First-principles data

r2SCAN meta-GGA gives Sc2Mn3Ge [Ama2] a volume of 16.8 Å³/atom.
GGA-PBE predicts that tetragonal Sr$_{2}$CoO$_{3}$Cl [P4/nmm] has a volume of 16.1 Å³/atom. When it is measured, the volume is 15.57 Å³/atom (diffraction).
r2SCAN meta-GGA predicts that tetragonal CaO [P4$_{2}$/mnm] has a volume of 18.3 Å³/atom. Measurements on CaO (Fm-3m) find a volume of 13.97 Å³/atom (293 K, diffraction).
GGA-PBE predicts that RbAu [Cmcm] has a volume of 37.9 Å³/atom. Experimentally, RbAu (Pm-3m) has a volume of 34.64 Å³/atom (diffraction).
r2SCAN meta-GGA predicts that orthorhombic PdPb$_{3}$ [Cmce] has a volume of 26.2 Å³/atom.
r2SCAN meta-GGA predicts that tetragonal Ca$_{5}$Ir$_{2}$Ge [I4/mcm] has a volume of 25.7 Å³/atom.
r2SCAN meta-GGA predicts that orthorhombic PbSiO$_{3}$ [Pna2$_{1}$] has a volume of 16.1 Å³/atom. In experiments on PbSiO3 (P2/c), the volume is 14.93 Å³/atom (diffraction).
r2SCAN meta-GGA gives monoclinic Mg$_{5}$Tl [Cm] a volume of 23.3 Å³/atom.
GGA-PBE gives tetragonal SrPd$_{2}$As$_{2}$ [I4/mmm] a volume of 20.4 Å³/atom.
r2SCAN meta-GGA predicts that hexagonal Pt$_{2}$HfIn [P6$_{3}$/mmc] has a volume of 18.8 Å³/atom.
r²SCAN+rVV10 predicts that Li2LaPd2 [I4/mmm] has a volume of 19.3 Å³/atom.
r2SCAN meta-GGA predicts that orthorhombic Y$_{3}$Pt$_{6}$Al$_{5}$ [Immm] has a volume of 18.0 Å³/atom.